Computed values

At the r2SCAN+rVV10 level, NiGaS2 (space group I212121) shows a computed electronic band gap of 0.00 eV.
According to r²SCAN, Mo4Ni3Si5 (space group Amm2) has a G of 120 GPa and an elastic modulus of 311 GPa.
According to r2SCAN+rVV10, rhombohedral Ga₂Te (space group R3̄m) has an average volume per atom of 28.8 Å^3/atom.
According to r²SCAN, hexagonal Ti₃Ta₃Mn₆Ge₅Si (space group P6̄2m) has a magnetic moment of 0.00 μ_B/atom.
According to r²SCAN, Ba2LaTc2O6N (space group I4/mmm) has a magnetic moment of 0.00 μ_B/atom.
At the r2SCAN+rVV10 level, cubic ruthenium diselenide (RuSe₂) (space group Pa3̄) shows an average volume per atom of 17.6 Å^3/atom. In experiments on it, the volume is 17.41 Å³/atom (diffraction).
At the r²SCAN level, monoclinic NbGe₆ (space group P2₁/c) shows a magnetic moment of 0.00 μ_B/atom.
At the HSE06 level, tetragonal aluminium phosphate (AlPO₄) (space group I4̄) shows a computed E_g (direct) of 7.49 eV.
According to r²SCAN, an orthorhombic ZrTi₂O₂(110) slab (space group Cmmm) has a specific surface energy of 2.20 J/m².
According to r²SCAN, cubic Mn₂NbAl (space group Fm3̄m) has a G of 64 GPa and an elastic modulus of 158 GPa.
According to r2SCAN+rVV10, monoclinic GaAlS₃ (space group C2/m) (NSP calculation) has a formation energy per atom of -0.96 eV/atom.
According to r2SCAN+rVV10, ZnSn2Sb2 (space group F222) has an average volume per atom of 31.8 Å^3/atom.
According to the learned potential PET-MAD, at its own relaxed structure and not DFT's, SrCuC (space group P42/mmc) has a volume V after geometry optimisation with a machine-learned force field of 18.78 Å^3/atom, an E_f (MLIP energies, MLIP-relaxed geometries) of 0.270 eV/atom and a ML-potential decomposition energy (negative if stable, all structures relaxed with the same potential) of 405 meV atom⁻¹.
According to r2SCAN+U, ilmenite-type NiMnO₃ has a crystallographic density D_x of 5.67 g/cm^3.
At the r2SCAN+rVV10 level, monoclinic ZrSi₂S₆ (space group C2/c) shows a formation energy per atom of -0.99 eV/atom.
At the PBEsol+DMFT at 600 K with a fixed double counting, paramagnetic level, orthorhombic LaFe₂SiC (space group Cmcm) (double counting: fixed, bands: pbesol, kelvin: 600) shows a paramagnetic DMFT band gap of 0.0 eV, a DMFT mass enhancement of 1.90, a γ per formula unit (DMFT) of 35.0 mJ/(mol K²), a maximum single-axis long-lived local moment of the paramagnetic phase from DMFT of 0.80 μ_B and a maximum instantaneous local moment along a single axis (DMFT) of 1.94 μ_B.
At the r²SCAN level, RbKO (space group R-3m) shows a computed E_g (direct) of 2.21 eV.
According to HSE06, cubic Mg₃PN (space group Pm3̄m) has a computed electronic band gap of 2.50 eV.
At the r²SCAN level, orthorhombic Al₂BN₃ (space group Cmc2₁) shows a magnetic moment of 0.00 μ_B/atom.
According to r²SCAN, Rb3Y2(AsO4)3 (space group C2/c) has an electronic contribution to the dielectric constant from r2SCAN of 2.79.
At the r2SCAN+rVV10 level, monoclinic FeIn₂Se₃S (space group P2₁/c) shows a magnetic moment of 0.00 μ_B/atom.
According to r2SCAN+rVV10, Au2SbSe3 (space group C2/m) (no spin) has a crystallographic density D_x of 8.29 g/cm^3 and an E_coh of 3.19 eV/atom.
According to r²SCAN, tetragonal V₃Cr₅Ag₂ (space group P4mm) (remark: the magnetic order is undecided) has a maximum magnetic moment on an individual atom of 2.98 μ_B, a saturation magnetization of 0.15 T and an absolute value of the spin polarization at E_F of 52 %.
According to r2SCAN+rVV10, orthorhombic Mg₂Fe₂Se₅ (space group Pca2₁) has a computed electronic band gap of 0.09 eV.